Computed values

Zr3Ta6BC2 in C2/m, No. 12 was studied in DFT (r2SCAN), where its density of states within about 0.4 eV of the Fermi energy equals 0.527 states/eV per atom, its largest normal-mode wavenumber at the simulation cell's Brillouin-zone center equals 737.7 1/cm and its mixing energy relative to ZrTa2C and ZrTa2B in the Cmmm structure equals -9.554 meV atom⁻¹.
Within r2SCAN+D3(BJ), CuAu-ordered CuInS2 in P-4m2, No. 115 (-0.5% equibiaxial strain in (001)) is found to have a volume of 21 Å³/atom. Experiment gives unstrained CuInS2 (I-42d) a volume of 21.20 Å³/atom (diffraction).
Pd6CuAg2Zn3 in P-1, No. 2 was studied in DFT (PBEsol), where its enthalpy of formation equals -0.2 eV per atom.
Within HSE12, Mg2SeTe in R3m (-3.6% biaxial strain in the (0001) plane, other dimensions held) is found to have a computed smallest direct gap of 2.927 eV, an E_strain of 25.98 meV atom⁻¹ and a mean in-plane stress (negative in compression) of -4.153 GPa.
IrCuAl2 in Fm-3m was studied in hybrid DFT (HSE06), where its volume equals 13 Å³/atom.
TaZrMo2P4 in Pmm2, No. 25 was studied in DFT (LDA), where its computed bandgap energy equals 0.0 eV.
Ca4Zn in I4/mmm was studied in hybrid DFT (HSE06) (remark: without LO-TO splitting), where its highest phonon wavenumber at q = 0 (without LO–TO splitting) equals 174 1/cm.
Within DFT (PBEsol), PdAg5 in Cmmm, No. 65 (+1.6% equibiaxial strain in (100)) (remark: without LO-TO splitting) is found to have a highest phonon wavenumber at q = 0 (without LO–TO splitting) of 181 1/cm.